Computed values

monoclinic CsKO<sub>3</sub>Pb<sub>2</sub> (C2); r2SCAN meta-GGA; electron effective mass m* 0.55 m_0
monoclinic calcium carbide-III; HSE06 hybrid DFT; V/N 16.2 Å³ per atom [measured: CaC2 (P-1): volume 16.32 Å³/atom (diffraction)]
trigonal Al<sub>10</sub>MoNb (P312); PET-OMat-S (machine-learned potential); V/N 15.8 Å³ per atom
ScAlN2 (P3m1); DFT (PBEsol) (remark: without LO-TO splitting); highest phonon wavenumber at q = 0 (without LO–TO splitting) 660 cm-1